First-principles data

According to GGA-PBE, orthorhombic Co<sub>3</sub>Ni<sub>2</sub>Si<sub>10</sub> (Immm) (+1.2% uniaxial strain along [100]) has a lattice parameter a of 3.839 Å, a b-axis lattice constant of 5.344 Å, a length of lattice vector c of 19.04 Å, a mass density of 4.889 g cm⁻³, a mean nearest-neighbor separation of 2.305 Å and a minimum first-shell coordination distance d<sub>min</sub> of Ni of 2.336 Å.

According to PBE+D3(BJ), monoclinic Ga<sub>8</sub>Se<sub>7</sub>S (Cm) has a lattice parameter a of 13.02 Å, a b-axis lattice constant of 7.517 Å, a length of lattice vector c of 8.203 Å, a mass density of 4.901 g cm⁻³, a mean nearest-neighbor separation of 2.444 Å and a conventional unit-cell parameter β of 105.3 degrees.

At the GGA-PBE level, trigonal Zn<sub>2</sub>SSe (P3m1) (at 3 GPa) shows a lattice parameter a of 3.892 Å, a length of lattice vector c of 12.77 Å, a mass density of 4.794 g cm⁻³, a mean nearest-neighbor separation of 2.366 Å and a minimum distance from Zn to any other atom of 2.326 Å.

At the GGA-PBE level, monoclinic H<sub>4</sub>NiO<sub>2</sub>Cl<sub>2</sub> (C2/m) (remark: doubtful) shows a lattice parameter a of 7.640 Å and a b-axis lattice constant of 8.591 Å.

In the lab, OsSb2 (Pnnm) shows a = 5.938, b = 6.696, c = 3.204 Å (298 K, diffraction, on the paper's own axes). In the lab, unstrained OsSb2 (loellingite, Pnnm) shows a density of 11.31 g/cm³. According to r²SCAN, orthorhombic OsSb<sub>2</sub> (Pnnm) (+2% uniaxial strain along [100]) has a lattice parameter a of 6.085 Å, a b-axis lattice constant of 6.690 Å, a length of lattice vector c of 3.220 Å, a mass density of 10.99 g cm⁻³, a mean nearest-neighbor separation of 2.649 Å and a minimum first-shell coordination distance d<sub>min</sub> of Sb of 2.649 Å.

At the GGA-PBE level, Ni4Si3Ge (Pm) (-2.25% biaxial strain in the (001) plane) shows a lattice parameter a of 5.093 Å, a b-axis lattice constant of 3.332 Å, a length of lattice vector c of 5.828 Å, a mass density of 6.576 g cm⁻³, a mean nearest-neighbor separation of 2.290 Å and a minimum first-shell coordination distance d<sub>min</sub> of Si of 2.268 Å.

In the lab, Ta (Im-3m) shows a = 3.303 Å (body-centered cubic, 293 K) and a density of 16.6 g/cm³ (cubic). According to GGA-PBEsol, bcc Ta has a lattice parameter a of 3.283 Å, a mass density of 16.98 g cm⁻³, a mean nearest-neighbor separation of 2.844 Å and a minimum distance from Ta to any other atom of 2.844 Å.

According to GGA-PBEsol, tetragonal CaMgTe<sub>2</sub>Se<sub>8</sub> (I-4) (at 2 GPa) has a lattice parameter a of 6.246 Å, a length of lattice vector c of 15.24 Å, a mass density of 5.314 g cm⁻³, a mean nearest-neighbor separation of 2.680 Å, a minimum first-shell coordination distance d<sub>min</sub> of Se of 2.654 Å and a longest Se–neighbour distance in the first coordination sphere of 3.348 Å.

In the lab, InN (P63mc) shows a = 3.545, c = 5.703 Å (wurtzite, 298 K) and a density of 6.89 g/cm³ (298 K, Archimedean displacement). According to GGA-PBEsol, wurtzite InN (P6<sub>3</sub>mc) has a lattice parameter a of 3.537 Å, a length of lattice vector c of 5.714 Å, a mass density of 6.911 g cm⁻³, a mean nearest-neighbor separation of 2.156 Å, a minimum first-shell coordination distance d<sub>min</sub> of N of 2.156 Å and a longest N–neighbour distance in the first coordination sphere of 2.165 Å.

At the rev-vdW-DF2 level, tetragonal GeSnS<sub>2</sub> (P4mm) (at 8 GPa) shows a lattice parameter a of 4.593 Å, a length of lattice vector c of 3.688 Å, a mass density of 5.453 g cm⁻³, a mean nearest-neighbor separation of 2.564 Å, a minimum first-shell coordination distance d<sub>min</sub> of S of 2.522 Å and a longest S–neighbour distance in the first coordination sphere of 2.691 Å.

According to GGA-PBEsol, orthorhombic BaVO<sub>2</sub>S (Pmm2) (+0.75% uniaxial strain along [010]) has a lattice parameter a of 3.731 Å, a b-axis lattice constant of 4.526 Å, a length of lattice vector c of 5.020 Å, a mass density of 4.942 g cm⁻³, a mean nearest-neighbor separation of 2.128 Å and a minimum first-shell coordination distance d<sub>min</sub> of S of 2.352 Å.

According to PBE+U, triclinic La<sub>4</sub>FeZnO<sub>8</sub> (P1) has a lattice parameter a of 5.574 Å, a b-axis lattice constant of 5.842 Å and a length of lattice vector c of 6.852 Å.

Measurements on ZrCl4 (P2/c) find a = 6.361, b = 7.407, c = 6.256 Å (X-ray diffraction, on the paper's own axes). Measurements on unstrained ZrCl4 (P2/c) find a density of 2.8 g/cm³ (specific gravity). At the PBE+D3(BJ) level, monoclinic ZrCl<sub>4</sub> (P2/c) (-3% uniaxial strain along [100]) shows a lattice parameter a of 6.136 Å, a b-axis lattice constant of 7.490 Å, a length of lattice vector c of 6.180 Å, a mass density of 2.832 g cm⁻³, a mean nearest-neighbor separation of 2.393 Å and a minimum first-shell coordination distance d<sub>min</sub> of Cl of 2.325 Å.

At the DFT-LDA level, CdHgZnS3 (Imm2) shows a lattice parameter a of 3.958 Å, a b-axis lattice constant of 3.965 Å, a length of lattice vector c of 17.10 Å, a mass density of 5.874 g cm⁻³ and a mean nearest-neighbor separation of 2.410 Å.

In experiments on MgGa2O4 (Fd-3m), a = 8.281 Å (spinel, single crystal, mainly inverse cation distribution) and the density is 5.317 g/cm³ (spinel, single crystal, X-ray density). According to GGA-PBE, spinel MgGa<sub>2</sub>O<sub>4</sub> (Fd-3m) has a lattice parameter a of 8.457 Å, a mass density of 5.002 g cm⁻³, a mean nearest-neighbor separation of 2.001 Å, a minimum first-shell coordination distance d<sub>min</sub> of Ga of 2.026 Å and a longest Ga–neighbour distance in the first coordination sphere of 2.026 Å.

When Li2O (anti-fluorite, Fm-3m) at ambient pressure is measured, a = 4.611 Å (298 K). When Li2O (fluorite, Fm-3m) at ambient pressure is measured, the density is 2.01 g/cm³ (X-ray). At the r²SCAN level, cubic Li<sub>2</sub>O (Fm-3m) (at 6 GPa) shows a lattice parameter a of 4.488 Å, a mass density of 2.196 g cm⁻³, a mean nearest-neighbor separation of 1.943 Å, a minimum first-shell coordination distance d<sub>min</sub> of Li of 1.943 Å, a longest Li–neighbour distance in the first coordination sphere of 1.943 Å and a volumetric change of -5.467 %.